DFT (PBEsol) gives the (100) surface of Ga2AlBi3 (I-4m2) (6.7 Å film) a surface energy γ of 0.5 J m-2.
When GaAs (F-43m) is measured, the shear modulus is 46.6 GPa, the Young's modulus is 119 GPa (single crystal), the C11 is 118 GPa (zincblende), the C12 is 53.8 GPa (cubic, single crystal), the C44 is 59.4 GPa (zincblende, single crystal, pure) and the Poisson's ratio is 0.29 (sphalerite). DFT (PBE) predicts that zinc-blende GaAs (F-43m) has a G_Hill of 40.03 GPa, a VRH Young's modulus of 98.18 GPa, an elastic modulus C11 of 97.35 GPa, an elastic modulus C12 of 40.99 GPa, an elastic modulus C44 of 50.65 GPa and a Poisson's ratio (Voigt–Reuss–Hill average) of 0.226.
Experimentally, MnO2 (β, P42/mnm) has an electron affinity of 5.29 eV (pyrolytic, n-type, high vacuum after heat treatment). PW91 predicts that the (001) facet of ramsdellite manganese dioxide (4.6 Å film) (remark: not the ground state) has an electron affinity (EA) of 5.8 eV.
DFT (PBEsol) gives a thin (100)-oriented layer of tin monophosphide (about 12 Å thick, with Al for the outermost Sn) (remark: doubtful) an electronic DOS in a window of about ±0.2 eV centered on the Fermi energy of 0.336 states/eV per atom.
rev-vdW-DF2 gives Sc2Hf2CuAg3 (I4mm) an electronic DOS in a window of about ±0.4 eV centered on the Fermi energy of 1.075 states/eV per atom and an energy of mixing ΔE_mix (reference states: ScHfCu₂ and ScHfAg₂, both in space group P4/mmm) of 11.87 meV per atom.
HSE06@PBE gives the (112̄0) facet of PbHgS₂ (R3m) (8.2 Å film) a calculated band gap of 2.2 eV.
MS2 gives ScIn3O6 (R3) (remark: doubtful: it includes the strain energy of another functional's geometry) an E_f of -2.1 eV atom⁻¹.
DFT (PBEsol) gives Sn₃PtSe₄S₄ (C2/m) a calculated band gap of 0.2 eV.
Experimentally, RhGe (Pnma) has a = 5.7, b = 3.25, c = 6.48 Å (diffraction, on the paper's own axes) and a density of 9.7 g/cm³ (calculated from X-ray cell). DFT (PBE) gives MnP-type rhodium germanide an a-axis lattice constant of 5.717 angstrom, a lattice parameter b of 3.345 angstrom, a c of 6.496 angstrom, a ρ of 9.385 g/cc, an avg. NN distance rNN of 2.494 angstrom and a minimum interatomic distance of 2.494 angstrom.
In experiments on CdSiO3 (P21/c), the volume is 12.62 Å³/atom (293 K, diffraction). DFT (PBEsol) gives cadmium metasilicate (Cm) an average volume per atom of 11 Å³ per atom.
In experiments on bulk BaS (NaCl structure, Fm-3m), the smallest direct gap is 3.94 eV (2 K, at X). GLLB-SC gives the (110) facet of B1 barium sulfide (11.4 Å film) a calculated Eg^dir of 4.059 eV.
PBE+D3(BJ) predicts that the (100) facet of NaAg₂SbS₄ (I4̄2m) (15.2 Å film) (remark: doubtful: it includes the strain energy of another functional's geometry) has a surface energy γ of 0.5 J m-2.
DFT (PBEsol) gives a Ga atom occupying a Si lattice site (GaSi) (site 2 of 5) in ordered Ge₀.₅Si₂.₅N₄ (Pm) (1 in 10) an a-axis lattice constant of 7.737 angstrom, a lattice parameter b of 2.959 angstrom, a c of 7.740 angstrom, an average of the 4 shortest interatomic distances from the doping site of 1.867 angstrom and a change in average atomic volume of 2.204 %.
DFT-LDA gives the (001) surface of rock-salt TiN (Fm-3m) (19.1 Å film) an electronic DOS in a window of about ±0.2 eV centered on the Fermi energy of 0.415 states/eV per atom.
DFT (PBE) predicts that an Al atom occupying a Sn lattice site (AlSn) (next to 3 Ge and 1 Sn) in Sn₃Ge₂Si (P3m1) (1 in 12) has an electronic DOS in a window of about ±0.4 eV centered on the Fermi energy of 0.140 states/eV per atom.
PBE+D3(BJ) predicts that the (112̄0) facet of InGaNAs (R3m) (7.4 Å film) has a calculated Eg^dir of 0.471 eV.
SevenNet-l3i5+D3(BJ) (machine-learned potential) gives P substituting for C (site 2 of 2) in 4H-SiC (P63mc) (1 in 16) an energy of substitution of 1.4 eV.
DFT-LDA gives the (001) facet of magnesium metagermanate (C2/m) (6.2 Å film) an electron affinity (EA) of 4.4 eV.
DFT (PBEsol) predicts that a neutral Sn vacancy (VSn) in Mg₂TiSnO₆ (R3) (40-atom cell, from the pure elements) has a formation enthalpy of 10.1 eV.
PBE+D3 gives the (111) surface of delta′-LiAl3 (Pm-3m) (16.3 Å film) (remark: doubtful) an electronic DOS in a window of about ±0.2 eV centered on the Fermi energy of 0.411 states/eV per atom.
DFT (PBE) gives a Pt atom occupying a Ni lattice site (PtNi) in NiCu (P6̄m2) (1 in 18) a net spin magnetisation per cell of 1.437 Bohr magnetons and a maximum local spin moment of 0.167 Bohr magnetons.
WC gives the (001) surface of Co3Ni2 (C2/m) (11.6 Å film) (remark: doubtful: it includes the strain energy of another functional's geometry) a surface energy γ of 3.0 J m-2.
PBE+D3(BJ) predicts that CuSnO₂ (P4mm) has an a-axis lattice constant of 3.830 angstrom, a c of 4.241 angstrom, a ρ of 5.718 g/cc, an avg. NN distance rNN of 2.025 angstrom and an avg. interlayer spacing of 4.241 angstrom.
DFT (PBEsol) predicts that Sn substituting for Sb in Al4SbAs3 (P-43m) (1 in 4) (remark: doubtful) has an energy of substitution of 1.4 eV.